Computed values

trigonal Bi3GeSbTe7 (P3m1, trigonal), pressure: 2 GPa
functional: rev-vdW-DF2
calculated direct gap E_g,dir: 0.271 eV

trigonal ordered CdS0.5Se0.5 (P3m1, trigonal), (0001)-plane biaxial strain: +2.25%
functional: DFT-PBEsol
calculated direct gap E_g,dir: 0.661 eV

rhombohedral CdH6Pt (R-3, rhombohedral), pressure: 1.5 GPa
functional: DFT-r2SCAN
calculated direct gap E_g,dir: 2.700 eV

cubic Cl6Mo (Im-3m, cubic)
functional: DFT (LDA)
calculated direct gap E_g,dir: 1.390 eV

h-boron nitride (P63/mmc, hexagonal)
functional: GW (G₀W₀@PBE)
calculated direct gap E_g,dir: 5.111 eV
experiment: BN (hexagonal (h-BN), P63/mmc): smallest direct gap = 6.45 eV (film, doped, 300 K, photocurrent excitation spectroscopy)

monoclinic ordered Sn0.25Ge0.25Si0.5O2 (Pm, monoclinic)
functional: mBJ
calculated direct gap E_g,dir: 4.090 eV

cubic Ca2O6SnZr (Fm-3m, cubic)
functional: HSE06@PBE
calculated direct gap E_g,dir: 5.442 eV

trigonal ordered Sn0.25Si0.75O2 (P3, trigonal), (0001)-plane biaxial strain: +1.5%
functional: HSE06@PBE
calculated direct gap E_g,dir: 5.300 eV

tetragonal lead titanate (P4mm, tetragonal)
functional: DFT-PBEsol
calculated direct gap E_g,dir: 2.182 eV

In2GaAlSe6 (Cm)
functional: HSE06@PBE
calculated direct gap E_g,dir: 1.501 eV

tetragonal niobium oxytrichloride (P42/mnm, tetragonal)
functional: r2SCAN+D3(BJ)
calculated direct gap E_g,dir: 2.848 eV

hexagonal scandium oxysulfide (P63/mmc, hexagonal), uniaxially strained by +1.5% along [1-100]
functional: HSEsol
calculated direct gap E_g,dir: 3.656 eV

orthorhombic hafnium silicate (Cmmm, orthorhombic), +2.4% (100) biaxial strain, out-of-plane dimension fixed
functional: GW (G₀W₀@PBE)
calculated direct gap E_g,dir: 3.602 eV

rhombohedral Bi2O8Sr3 (R-3m, rhombohedral), in the Sr3V2O8 lattice
functional: DFT-PBE
calculated direct gap E_g,dir: 1.282 eV

monoclinic ordered Hf0.5Zr0.5O2 (Pc, monoclinic), (010)-plane biaxial strain: +1%
functional: DFT-r2SCAN
calculated direct gap E_g,dir: 4.431 eV

KLiBi2O6 (R32)
functional: HSE06@PBE
calculated direct gap E_g,dir: 0.916 eV